GGA-PBEsol gives Y$_4$SnAsS$_2$ (space group P2/m, #10) a formation energy from the elements of -1.63 eV/atom.

rev-vdW-DF2 gives MoReS$_3$Se (space group P3m1, #156) (at 6 GPa) a volume of 16.8 A^3/atom.

GGA-PBEsol gives Au2CuPbSe4 (space group I-42m) a volume of 25.3 A^3/atom.

r2SCAN-L gives Rb2CuPo2 (space group Ibam) a calculated band-gap energy of 0.00 eV.

GGA-PBEsol gives CsGeO$_6$Cl (space group P312, #149) (-0.8% uniaxial strain along [11-20]) an electron effective mass of 0.72 m0.

r2SCAN+rVV10 gives Pt$_2$MoS$_6$ (space group C2/m, #12) a total magnetic moment per atom of 0.22 μ_B/atom.

MACE-MPA-0 (machine-learned potential) gives Nb5Mo (space group P-3m1) a lowest zone-centre optic mode frequency (negative when imaginary) of 139.4 1/cm.

r²SCAN predicts that MnFe$_4$Al$_3$ (space group P4/mmm, #123) (+2% uniaxial strain along [001]) (remark: doubtful: it relaxed to a cell whose proportions differ from the given one's by over 8%) has a DOS within ~0.2 eV of E$_F$ of 0.723 states/eV per atom, a near-E$_F$ spin polarization of -48.75 %, a largest local magnetic moment (spin contribution) of 3.242 Bohr magnetons, an element-resolved orbital moment for the most magnetic element of 0.012 Bohr magnetons, a ΔE vs. the undeformed cell of 12.84 meV atom⁻¹ and an axial stress under uniaxial loading (tensile positive) of 6.255 GPa.

DFT-LDA gives ZnY$_2$Pd$_3$ (space group P4/mmm, #123) a volume of 17.8 A^3/atom.

As measured, ReSTe (F-43m) has a volume of 21.11 Å³/atom (296 K, diffraction). r2SCAN+rVV10 predicts that ReSTe (space group P63mc) has a volume of 20.9 A^3/atom.

Experiment gives TiS2 (C6 (CdI2 type), P-3m1) an optical gap of 0.7 eV (298 K, near-stoichiometric, slightly Ti-rich). DFT-LDA gives TiS$_2$ (titanium(IV) sulfide) (space group P6$_3$/mmc, #194) a calculated band-gap energy of 0.00 eV.

r²SCAN predicts that Ga$_3$Al$_3$N$_5$As (space group Pmm2, #25) has a cell parameter a of 3.274 Å, a lattice parameter b of 3.283 Å, a c-axis length of 13.89 Å, a ρ$_{calc}$ of 4.841 g/cm³ and an avg. NN distance r$_{NN}$ of 1.971 Å.

HSE06+D3 gives CFN (space group Imm2, #44) (remark: doubtful) a calculated direct gap E$_g$,dir of 7.858 eV and a hole effective mass (harmonic mean over directions) of 4.485 m0.

r²SCAN gives Cr7Ga (space group I4/mmm) (remark: doubtful) a total magnetic moment per atom of 0.37 μ_B/atom.

r²SCAN predicts that D019 Ni$_3$In (+4.5% biaxial strain in the (0001) plane) has a DOS within ~0.2 eV of E$_F$ of 0.802 states/eV per atom, a near-E$_F$ spin polarization of -46.77 % and a largest local magnetic moment (spin contribution) of 0.313 Bohr magnetons.

GGA-PBEsol predicts that ScNi$_3$Ga$_2$ (space group P6$_3$/mmc, #194) (-2% uniaxial strain along [0001]) has a DOS within ~0.4 eV of E$_F$ of 0.503 states/eV per atom, a ΔE vs. the undeformed cell of 2.682 meV atom⁻¹ and an axial stress under uniaxial loading (tensile positive) of -3.461 GPa.

HSE06+D3(BJ) gives C14H8AgP6O2 (space group P-1) (at 3 GPa) a calculated band-gap energy of 0.00 eV.

GGA-PBEsol gives a two-dimensional structure of SnTiS$_2$Se$_2$ an avg. NN distance r$_{NN}$ of 2.496 Å, a thickness between the outermost atoms of 3.180 Å, a cell parameter a of 3.508 Å, a lattice parameter b of 6.374 Å and a ⟨d$_{NN}$⟩ (Ti site, 6-fold coordination) of 2.518 Å.

DFT-LDA gives MgLaAgSi$_2$ (space group I$\bar{4}$m2, #119) a volume of 19.2 A^3/atom.

GGA-PBEsol gives Sn$_3$Ge$_4$Si$_3$ (space group Imm2, #44) (+1.5% biaxial strain in the (001) plane, other dimensions held) a DOS within ~0.2 eV of E$_F$ of 0.036 states/eV per atom, a ΔE vs. the undeformed cell of 4.676 meV atom⁻¹ and a mean in-plane stress σ$_∥$ (positive = tensile) of 2.023 GPa.

DSH gives C$_4$H$_6$S$_4$ (space group P2$_1$/c, #14) a calculated direct gap E$_g$,dir of 2.909 eV.

r²SCAN predicts that V3Pt5 (space group Cmmm) has a ρ$_{calc}$ of 16.32 g/cm³, an avg. NN distance r$_{NN}$ of 2.664 Å, a cell parameter a of 7.667 Å, a lattice parameter b of 7.868 Å, a c-axis length of 3.807 Å and a ⟨d$_{NN}$⟩ (V site, 12-fold coordination) of 2.716 Å.

r²SCAN predicts that Zr$_3$GaN (space group Cmcm, #63) (+2% uniaxial strain along [001], other dimensions held) has an avg. NN distance r$_{NN}$ of 2.395 Å, a minimum first-shell coordination distance d$_{min}$ of Ga of 2.831 Å and a longest Ga bond length in the first coordination shell of 3.005 Å.

r2SCAN-L predicts that V$_4$PbC$_2$As (space group P$\bar{6}$m2, #187) (on the lattice of V4GaC2As) has a DOS within ~0.2 eV of E$_F$ of 0.634 states/eV per atom.

HSE gives Ca$_5$PdCd$_4$ (space group P4/mmm, #123) a calculated band-gap energy of 0.00 eV.

HSE predicts that Ba$_6$Bi$_3$N$_2$ (space group I4/mmm, #139) (-1% uniaxial strain along [110]) (remark: doubtful: it relaxed to a cell whose proportions differ from the given one's by over 8%) has a calculated band-gap energy of 0.00 eV.

HSE12 predicts that Y$_2$AuAg$_3$ (space group P4mm, #99) has a calculated band-gap energy of 0.00 eV.

GGA-PBEsol gives Fe2Co3Ga (space group Cmmm) a calculated band-gap energy of 0.00 eV.

HSE06+D3 gives C4H7BrINS2 (space group Cc) a calculated band-gap energy of 3.67 eV.

rev-vdW-DF2 gives Ta$_2$HfS$_2$Se$_4$ (space group P3m1, #156) (at 4 GPa) a DOS within ~0.2 eV of E$_F$ of 0.609 states/eV per atom.

GGA-PBEsol predicts that BaCaRh$_4$In$_2$ (space group P2/m, #10) (+3.6% biaxial strain in the (001) plane) has a DOS within ~0.2 eV of E$_F$ of 0.762 states/eV per atom, a ΔE vs. the undeformed cell of 19.45 meV atom⁻¹ and a mean in-plane stress σ$_∥$ (positive = tensile) of 3.571 GPa.

PET-MAD-S 1.6 (machine-learned potential) gives U$_4$B$_3$C$_5$ (space group Pmm2, #25) (+2.4% uniaxial strain along [100]) a ΔE vs. the undeformed cell of 4.553 meV atom⁻¹ and an axial stress under uniaxial loading (tensile positive) of 5.240 GPa.